{"formula": "Sc5ZrRh6", "sg": "Cmmm", "xc": "r2SCAN+rVV10", "V/N [Å³/atom]": 17}
{"formula": "BaMg2Ag4Zn", "sg": "R-3m", "xc": "PBEsol", "V/N [Å³/atom]": 22}
{"formula": "ordered Hf0.5Zr0.5NbSe3Te", "sg": "Pm", "xc": "r2SCAN+rVV10", "V/N [Å³/atom]": 25}
{"formula": "Ti3WRu4", "sg": "R-3m", "xc": "r2SCAN", "V/N [Å³/atom]": 15}
{"formula": "CaAlAsO", "sg": "P63mc", "xc": "HSE06", "V/N [Å³/atom]": 19}
{"formula": "2H delafossite CuAlO2", "xc": "rigid-ion Morse (force field)", "V/N [Å³/atom]": 10, "observed": "volume 9.99 Å³/atom (diffraction)"}
{"formula": "Sr2AlGeP", "sg": "P21/m", "xc": "PBEsol", "V/N [Å³/atom]": 28}
{"formula": "Sb2AsTeSe", "sg": "C2/m", "xc": "r2SCAN+D3(BJ)", "V/N [Å³/atom]": 28}